Within r²SCAN+rVV10, the (101) surface of PtO [P42/mmc] is found to have a work function of 5.63 eV. BaSc4Au3Pb(001) [#129] was studied in DFT-r2SCAN, where its work function equals 1.73 eV. Within DFT-PBE, BaNiSn3(100) [#107] (no spin) is found to have a work function of 3.57 eV. Within r²SCAN+rVV10, NaCl-type CeC(100) is found to have a work function of 2.93 eV. SmVB4(010) [#55] was studied in DFT-r2SCAN, where its work function equals 3.84 eV. Within DFT-r2SCAN, CaThCu2Si2(01-12) [#164] is found to have a work function of 3.70 eV. Within DFT-PBE, alpha-Sc(10-10) is found to have a work function of 3.51 eV. When Sc (P63/mmc) is measured, the work function is 3.5 eV. The (10-10) surface of NiAs-type TiSe [P63/mmc] was studied in DFT-PBE, where its work function equals 3.89 eV.